Simulation summary

At the hybrid DFT (HSE06) level, In₆MnZr₃ (space group Pm) shows a volume per atom of 22 A^3/atom. According to MACE-MPA-0 (machine-learned potential), HgZnSSe (space group Cc) has a volume per atom of 25 A^3/atom. According to DFT-PBEsol, BaLi₂AsP (space group Fmm2) has a volume per atom of 21 A^3/atom. According to r²SCAN+D3(BJ), Sc₂Se₃ (space group R3̄m) has a volume per atom of 24 A^3/atom. At the DFT (r2SCAN) level, VF₃ (space group Pnma) shows a volume per atom of 13 A^3/atom. Experimentally, VF3 (R-3c) has a volume of 12.95 Å³/atom (diffraction). At the DFT-PBEsol level, CoFe₂ (space group P6̄m2) shows a volume per atom of 10 A^3/atom. According to DFT (r2SCAN), BaAgCuS2 (space group Cmme) has a volume per atom of 22 A^3/atom. According to DFT-PBEsol, Mg8HfZr3Pb4 (space group I4/mmm) has a volume per atom of 22 A^3/atom. According to MACE-MPA-0 (machine-learned potential), Fe₄ScLuC₄ (space group F222) has a volume per atom of 11 A^3/atom. At the DFT (r2SCAN) level, Hf2Nb2CN2 (space group Imm2) shows a volume per atom of 13 A^3/atom. At the DFT (LDA) level, Ge₂Te₃ (space group P3̄1m) shows a volume per atom of 28 A^3/atom. At the DFT-PBEsol level, GaPd₆Ba₂As (space group R3̄m) shows a volume per atom of 21 A^3/atom. At the MACE-MPA-0 (machine-learned potential) level, K2SnI6 (space group P21/c) shows a volume per atom of 45 A^3/atom. According to PET-OMAD-S (machine-learned potential), Ti₂MgC (space group R3m) has a volume per atom of 15 A^3/atom. At the MACE-MPA-0 (machine-learned potential) level, Pt₄BaSi₄ (space group I4/m) shows a volume per atom of 19 A^3/atom. According to DFT-PBEsol, half-Heusler NiErSb has a volume per atom of 20 A^3/atom. As measured, NiErSb (F-43m) has a volume of 20.55 Å³/atom (diffraction).